First-principles data

crystal; symmetry; system; theory; remark; calculated electronic band gap [eV]; experimental value
Zn2AsBr; I-42d, no. 122; -; hybrid DFT (HSE06); -; 2.16; -
Pd7Zn; I4/mmm; -; hybrid DFT (HSE06); -; 0.00; -
barium lanthanum silver sulfide (BaLaAgS3); Cmcm, no. 63; -; hybrid DFT (HSE06); -; 2.70; -
tantalum phosphide (TaP); I41md, no. 109; -2.4% [001] uniaxial strain; revTPSS; -; 0.00; unstrained TaP (I41md): band gap 0 eV (metallic, no gap)
Ba2LaTaO6; R-3; -1.2% biaxial strain in the (10-10) plane; DFT (PBEsol); -; 3.60; -
Rh-Sn-Pb compound Rh10SnPb; C2/m, no. 12; +2% [100] uniaxial strain; DFT (PBEsol); -; 0.00; -
Sr2Fe2OS2Cl2; I4/mmm; -; optB86b-vdW; -; 0.00; -
M'-type YTaO4; -; (010)-plane biaxial strain: -1%; DFT (LDA); -; 3.97; YTaO4 (P2/c): optical gap 5.1 eV (at an unstated temperature, from absorption and luminescence, on a powder)
SnTiO3; R-3m; on the lattice of ZnTiO3; OFR2; doubtful: a control may not isolate what it is meant to, or may not be quite as described; 0.46; unstrained SnTiO3 (R-3): band gap 1.82 eV (powder, diffuse reflectance)
Y-Rh-Ga compound YRh3Ga2; P6/mmm, no. 191; -; LDA (VWN); -; 0.00; -
indium gallium nitride (In2GaN3); P-3m1, no. 164; at 10 GPa; DFT (r2SCAN); -; 1.26; -
KCdF2Br; P4/mmm, no. 123; -; DFT (r2SCAN); -; 3.25; -
Ga2AlP2Sb; I-4m2; at 4.5 GPa; DFT (r2SCAN); -; 0.89; -
lanthanum ruthenium copper carbide (La2RuCuC); P4/mmm, no. 123; -; vdW-DF; -; 0.00; -
ScPt2Zn3; P6/mmm; +1% biaxial strain in the (0001) plane; N12; -; 0.00; -
TiMo2Ga9; Fmmm; on the lattice of TiMo2Al9; HSEsol; -; 0.00; -